Simulation summary

When ordered Ba0.6Sr0.4TiO3 (space group C2/m) (at the r2SCAN geometry) is calculated with r2SCANh, the calculated direct band gap is 3.13 eV. In experiments on Ba0.6Sr0.4TiO3 (alloy, Pm-3m), the smallest direct gap is 3.55 eV (film, optical transmission).
We ran SCAN on Tl2Hg3Te4 (space group C2/c) and found that its unit cell dimension a is 12.944 Å, its unit-cell parameter b is 7.341 Å, its lattice constant c is 14.231 Å and its lattice parameter β is 118.02 °.
When skutterudite RhAs3 is calculated with revTPSS, the bulk modulus K is 126 GPa. In experiments on RhAs3 (Im-3), the bulk modulus is 130 GPa (skutterudite).
We ran PBEsol on D8₈ Mn5Si3 and found that its V/N is 11.1 A^3/atom. In experiments on it, the volume is 12.44 Å³/atom (diffraction).
When alpha-SnSe is calculated with r2SCAN+D4, the static dielectric constant ε_0 is 25.8. Measurements on it find a static permittivity of 45 (orthorhombic, distorted NaCl).
We ran r2SCAN+U on rhodochrosite (MnCO3) and found that its bulk modulus K is 110 GPa. Experiment gives it a bulk modulus of 107 GPa (calcite structure, powder, 300 K, high-pressure energy-dispersive XRD).
When NaYbP2S6 (space group P-1) is calculated with BLYP, the formation energy per atom is -0.79 eV per atom.
When Li3NiCoMnO6 (space group C2) is calculated with r2SCAN+U (remark: in its own antiferromagnetic order), the magnetic moment per atom is 0.00 μB/atom.
We ran HSEsol on KCu3S2 (space group C2/m) and found that its formation energy per atom is -0.62 eV per atom.
We ran BEEF-vdW on L21 Fe2VSn and found that its unit cell dimension a is 6.053 Å. As measured, Fe2VSn (Fm-3m) has a = 5.959 Å (diffraction).
We ran B3LYP on Cs5P5Se12 (space group P-4) and found that its calculated direct band gap is 2.84 eV. Measurements on Cs5P5Se12 (P-4) find an optical gap of 2.17 eV (approximate, absorption edge).
We ran rev-vdW-DF2 on β-Na2S2 and found that its formation energy per atom is -0.90 eV per atom. When it is measured, the formation enthalpy is -398 kJ/mol (powder, 298.15 K, experimental value quoted from the National Bureau of Standards tables).